Within PBEsol, LaZn (Pm$\bar{3}$m, no. 221) (at the lattice parameters of LuZn) (remark: without LO-TO splitting) is found to have a maximum zone-center phonon frequency (no LO-TO splitting) of 176 cm⁻¹.
Within HSE06, TiNbVBi (I4/mmm) is found to have a formation energy per atom of 0.0 eV/atom.
Within MS-PBEl, Ta3W6NbMo2 (Immm) is found to have a formation energy per atom of -0.1 eV/atom.
Within SevenNet-0 (machine-learned potential), MgIn$_{2}$SeS$_{2}$Te (P1, no. 1) (remark: without LO-TO splitting) is found to have a maximum zone-center phonon frequency (no LO-TO splitting) of 287 cm⁻¹.
Within PBEsol, Mg$_{2}$Si (Fm$\bar{3}$m, no. 225) (ε$_{biax}$ = +3% in the (110) plane) is found to have a cell volume per atom of 22 A^3/atom. Experimentally, unstrained Mg2Si (Fm-3m) has a volume of 21.22 Å³/atom (diffraction).
Within EAM (force field), PdAu$_{7}$ (Fm$\bar{3}$m, no. 225) is found to have a cell volume per atom of 17 A^3/atom.
Within BLYP, Ca$_{3}$ZnO$_{4}$ (Pm, no. 6) (remark: doubtful) is found to have a hole eff. mass (directional harmonic avg.) of 1.797 mₑ.
Within r²SCAN, SnGe$_{9}$ (R3m, no. 160) is found to have a formation energy per atom of 0.0 eV/atom.